Simulation summary

| Compound | Symmetry | System | Functional | Mean atomic volume [Å³/atom] | experiment |
|---|---|---|---|---|---|
| InTeS | Cmcm, #63 | - | HISS | 26.0 | - |
| PtPbSeTe | Amm2, #38 | - | r2SCAN+rVV10 | 24.4 | - |
| SnGe2C | R3m | at 4 GPa | DFT (LDA) | 17.7 | - |
| CsRbK2S2 | P4mm, #99 | - | DFT (LDA) | 31.6 | - |
| SrN2 | I4/mmm, #139 | - | DFT (LDA) | 14.3 | - |
| NaLi2YSb2 | P-3m1, #164 | - | MACE-MPA-0 (machine-learned potential) | 22.9 | - |
| WRuCoNi | Pmmm | +2% biaxial strain in the (001) plane | r2SCAN+rVV10 | 12.6 | - |
| delta-GaSe | - | uniaxial [11-20] strain of +1% | PBEsol+D3 | 23.9 | unstrained GaSe (P63mc): volume = 24.41 Å³/atom (diffraction) |